First-principles data

Task: estimate the r2SCAN result for monoclinic Rb₄Ba₅W₇O₂₈ (P2).
Answer: E_form -2.67 eV/atom

Task: estimate the r2SCAN result for tetragonal Sc₃Ti₂N₅ (I4/mmm).
Answer: E_form -2.06 eV/atom

Q: What does r²SCAN+rVV10 give for RbMgSF (I-4m2)?
A: The E_form is -2.23 eV/atom.

Q: What does r2SCAN give for PdAgH2 (R-3m)?
A: The E_form is 0.02 eV/atom.

Q: What does r2SCAN give for monoclinic K₂NbO₃(OH) (P2₁)?
A: The E_form is -2.27 eV/atom.

Q: What does r²SCAN+rVV10 give for CuTe (F-43m)?
A: The E_form is -0.03 eV/atom.
In the lab, CuTe (Pmmn) shows a formation enthalpy of -23.5 kJ/mol, or -0.122 eV per atom (give or take 0.016, at 298 K, from the electromotive force of cells).

Task: estimate the r²SCAN+rVV10 result for Tl2CdSiSe4 (I-42m).
Answer: E_form -0.60 eV/atom

Q: What does r²SCAN+rVV10 give for trigonal Hf₄C₂NCl₂ (P3̄m1)?
A: The E_form is -1.65 eV/atom.